Computed values

Rb4RuS4 (P-43m) by PBEsol → calculated Eg (direct) 0.286 eV
thallium lead iodide (Cmcm) by LDA → calculated Eg (direct) 1.830 eV [measured: band gap 2.25 eV (single crystal)]
SiSe2, sheet by HSEsol → calculated Eg (direct) 1.765 eV
BeZnSnGeP4 (I-4), +2.25% shear strain between [001] and [110] by HSE06@PBE → calculated Eg (direct) 1.820 eV
HfSnO4 (P2/c), -2.4% biaxial strain in the (010) plane by HSE06@PBE → calculated Eg (direct) 5.041 eV
In2O3 (R-3c), at 15 GPa by WC → calculated Eg (direct) 1.620 eV [measured: In2O3 (Ia-3) at ambient pressure: band gap 2.95 eV (ceramic, diffuse reflectance)]
Al2O3 (R3m), +2.4% uniaxial strain along [0001] by HSE06@PBE → calculated Eg (direct) 5.930 eV [measured: unstrained Al2O3 (α, corundum, R-3c): band gap 8.75 eV]
ZrO2 (Pca21), +1.6% uniaxial strain along [001] by BLYP → calculated Eg (direct) 3.941 eV [measured: unstrained ZrO2 (monoclinic, P21/c): smallest direct gap 5.3 eV (electron energy loss spectroscopy)]
aluminum antimonide (F-43m), on the lattice of GaSb by r²SCAN+SOC → calculated Eg (direct) 1.673 eV [measured: AlSb (F-43m): smallest direct gap 2.22 eV (single crystal, 300 K, p-type, electroreflectance)]
GaN (P63/mmc), at 3 GPa by HSE06@PBE → calculated Eg (direct) 2.755 eV [measured: GaN (2H, P63mc) at ambient pressure: band gap 3.44 eV (direct)]
Cs2HgS (Fm-3m) by vdW-DF-C09 → calculated Eg (direct) 1.992 eV
ordered Mg0.5Zn0.5O (P3m1), +3% uniaxial strain along [0001] by vdW-DF-C09 → calculated Eg (direct) 1.780 eV [measured: Mg0.5Zn0.5O (alloy, P63mc): band gap 4.5 eV (film)]
ordered In0.5Ga0.5S, sheet by HSE06@PBE → calculated Eg (direct) 2.673 eV
ZrSnS4, sheet, +2% uniaxial strain in its plane, at right angles to a shortest lattice vector by LDA (remark: doubtful: the gap is so narrow that the bands may be crossed or inverted) → calculated Eg (direct) 0.746 eV
HfSiO4 (Cmmm), +2.4% biaxial strain in the (100) plane, other dimensions held by HSE06@PBE → calculated Eg (direct) 3.692 eV
Li2Sn2O5 (Ccc2) by PBEsol → calculated Eg (direct) 1.950 eV
zinc metagermanate (C2/m), on the lattice of ZnSnO3 by PBE → calculated Eg (direct) 0.596 eV
Li4AuCuSb2 (R3m) by PBE0 → calculated Eg (direct) 1.216 eV
BaPbTi2O6 (Amm2) by PBEsol → calculated Eg (direct) 2.435 eV
Li4TaBiV2O12 (R3), +0.8% biaxial strain in the (0001) plane by optB88-vdW → calculated Eg (direct) 1.652 eV
InGaCdO4 (R3m) by PBE → calculated Eg (direct) 0.594 eV
CdHg4ZnTe6 (Cm) by HSE03 → calculated Eg (direct) 0.430 eV
α-tin monoxide (P4/nmm), +2% biaxial strain in the (001) plane by r²SCAN+rVV10 → calculated Eg (direct) 2.203 eV [measured: unstrained SnO (P4/nmm): smallest direct gap 2.27 eV]
ordered PbHf0.5Ti0.5O3 (P4/mmm) by HSE06 → calculated Eg (direct) 2.862 eV